Simulation summary

Formula	Space group	Case	Theory	Calculated band gap [eV]	observed
orthorhombic Fe3Co3Ir2	Amm2	-	DFT (r2SCAN)	0.00	-
tetragonal Be3As2	I-42d	-	r2SCAN+rVV10	0.89	-
orthorhombic AgNO3	Cmcm	spin polarisation off	r2SCAN+U+rVV10	2.04	-
tetragonal AgZn2InSe4	I-4	-	hybrid DFT (HSE06)	1.44	-
tetragonal GaBAs2	I-42d	-	r2SCAN+rVV10	1.08	-
hexagonal Li3WO4(OH)	P6_3mc	-	hybrid DFT (HSE06)	6.19	-
Pb2HfTiO6	I4mm	-	hybrid DFT (HSE06)	3.44	-
hexagonal La3Pt2Au3Bi	P-62m	-	DFT (PBEsol)	0.00	-
orthorhombic BeCrO3	Pmn2_1	-	DFT (r2SCAN)	0.00	-
MgFeAg2	P4/mmm	-	DFT (r2SCAN)	0.00	-
B24C3O2	Cm	-	hybrid DFT (HSE06)	3.35	-
orthorhombic SrTcO3	Pnma	-	hybrid DFT (HSE06)	2.68	-
tetragonal RbFeSiO4	I-4	-	r2SCAN+U	3.38	-
triclinic In2Sn3Si2	P1	-	DFT (r2SCAN)	0.00	-
triclinic NbO(PO4)	P-1	-	DD-RSH-CAM with spin-orbit coupling	6.28	-
Cs2Se2O7	P1	-	hybrid DFT (HSE06)	5.44	-
TeClF3	P41	-	r2SCAN+rVV10	4.42	-
rhombohedral ScNiBe2	R-3m	-	DFT (r2SCAN)	0.00	-
Sr3LaScN4	P21/c	-	DFT (r2SCAN)	1.48	-
trigonal Na6Cd2O2(O2)3	P3m1	-	GW (G₀W₀@HSE06)	2.89	-
hexagonal Zr7N	P6_3/m	spin polarisation off	DFT (r2SCAN)	0.00	-
TiWO4	P2/m	-	r2SCAN+U	0.80	-
rhombohedral CuTaO3	R-3c	-	r2SCAN+U+rVV10	1.58	band gap = 2.23 eV (powder, diffuse reflectance)
triclinic BaCu3NbO5	P-1	-	DFT (r2SCAN)	0.89	-
K2NiF4-type Ca2SiO4	-	-	hybrid DFT (HSE06)	6.12	-
rhombohedral Cr2S3	R-3c	-	DFT (r2SCAN)	0.91	Cr2S3 (phase not stated): band gap = 0.9 eV
tetragonal La9Co2Bi9	I4/mmm	-	DFT (r2SCAN)	0.00	-
orthorhombic KLaRe2O6	Cmmm	-	hybrid DFT (HSE06)	2.35	-
rhombohedral CsI2Cl	R3m	-	DFT (r2SCAN)	2.06	-
triclinic Sr5VSb4	P-1	-	DFT (r2SCAN)	0.00	-
tetragonal MgB4O6F2	P4_12_12	-	hybrid DFT (HSE06)	8.44	-
monoclinic CaYMnZrO6	Cc	-	hybrid DFT (HSE06)	0.48	-